Simulation summary

| crystal | symmetry | case | theory | remark | highest optical phonon frequency at Γ [cm⁻¹] | lab value |
|---|---|---|---|---|---|---|
| AuGaScTi | P4mm | - | DFT-PBEsol | without LO-TO splitting | 235 | - |
| AlN$_{2}$Y | C2/m | - | DFT-r2SCAN | without LO-TO splitting | 820 | - |
| F$_{4}$MgRbTl | I4mm | - | DFT-PBEsol | without LO-TO splitting | 430 | - |
| AuCuPt$_{2}$ | P4mm | - | PET-OMAD-S (machine-learned potential) | without LO-TO splitting | 215 | - |
| Cd$_{3}$Mg$_{3}$Se$_{5}$Te | P3m1 | - | vdW-DF2 | without LO-TO splitting | 293 | - |
| Ag$_{2}$GaInO$_{4}$ | Pmma | - | DFT-r2SCAN | without LO-TO splitting | 671 | - |
| Mg$_{5}$S$_{2}$Te$_{4}$Zn | P3m1 | (0001) plane strained biaxially by +1.2% | PET-MAD-S 1.6 (machine-learned potential) | without LO-TO splitting | 370 | - |
| Al$_{2}$NP | Pmc2$_{1}$ | (010) plane strained biaxially by -3% | DFT-PBEsol | without LO-TO splitting | 697 | - |
| ceria (CeO2) | Fm-3m | - | DFT-r2SCAN | without LO-TO splitting | 435 | highest zone-centre phonon 464 cm⁻¹ (cubic fluorite, ceramic, 300 K, Raman scattering) |
| Au$_{2}$MgYZn$_{2}$ | P$\bar{3}$m1 | - | DFT-PBEsol | without LO-TO splitting | 250 | - |
| Al$_{2}$AsIn$_{3}$Sb$_{4}$ | R3m | (10$\bar{1}$0) plane strained biaxially by +1% | DFT-r2SCAN | without LO-TO splitting | 345 | - |
| CGe$_{5}$Si$_{2}$ | P3m1 | - | DFT-r2SCAN | without LO-TO splitting | 743 | - |